{"formula": "monoclinic SmNbO4", "xc": "HSE06", "high-frequency dielectric constant": 4.20}
{"formula": "2H-SnS2", "sg": "#164", "xc": "B3LYP", "remark": "it relaxed far from the starting structure; from a calculation that gave no moduli", "elastic tensor component C11 [GPa]": 79.2, "elastic tensor component C12 [GPa]": 21.3, "elastic tensor component C13 [GPa]": 0.1, "elastic tensor component C33 [GPa]": 0.7, "elastic tensor component C44 [GPa]": 0.4, "elastic tensor component C66 [GPa]": 29.0, "measured": "C33 = 39 GPa (2H (also labelled 1T), trigonal berndtite, single crystal, 295 K, rho*v_L^2 from time-domain Brillouin scattering velocity)"}
{"formula": "L12 Zr3Al", "xc": "revPBE", "formation energy per atom [eV/atom]": -0.29}
{"formula": "Cs2AgBiCl6 double perovskite", "sg": "#225", "xc": "revPBE", "rigidity modulus μ of the isotropic aggregate [GPa]": 4.26, "aggregate Young's modulus [GPa]": 11.8, "isotropic transverse contraction ratio": 0.384, "elastic tensor component C11 [GPa]": 19.5, "elastic tensor component C12 [GPa]": 15.6, "elastic tensor component C13 [GPa]": 15.6, "measured": "C11 = 42.8 GPa (single crystal, 293 K, Brillouin light scattering), C12 = 21.2 GPa (single crystal, 293 K, Brillouin light scattering)"}
{"formula": "Tl3AsSe3", "sg": "#160", "xc": "vdW-DF-cx", "rigidity modulus μ of the isotropic aggregate [GPa]": 8.11, "aggregate Young's modulus [GPa]": 22.0, "isotropic transverse contraction ratio": 0.355, "elastic tensor component C11 [GPa]": 34.7, "elastic tensor component C12 [GPa]": 18.0, "elastic tensor component C13 [GPa]": 21.6, "measured": "C11 = 33.9 GPa (acoustic velocity)"}
{"formula": "α-Nb2C", "sg": "#62", "xc": "BEEF-vdW", "V/N [Å^3/atom]": 14.1}
{"formula": "scacchite (MnCl2)", "sg": "#166", "xc": "r²SCAN", "cell parameter a [Å]": 3.687, "cell parameter along the c axis [Å]": 18.157, "measured": "a = 3.69, c = 17.461 Å (rhombohedral, 298 K, hexagonal axes, X-ray powder diffraction)"}
{"formula": "orthorhombic GdAlO3", "xc": "HSEsol", "rigidity modulus μ of the isotropic aggregate [GPa]": 127, "aggregate Young's modulus [GPa]": 318, "isotropic transverse contraction ratio": 0.250, "elastic tensor component C11 [GPa]": 312, "elastic tensor component C12 [GPa]": 130, "elastic tensor component C13 [GPa]": 132, "measured": "shear modulus = 120 GPa (perovskite, isotropic aggregate value)"}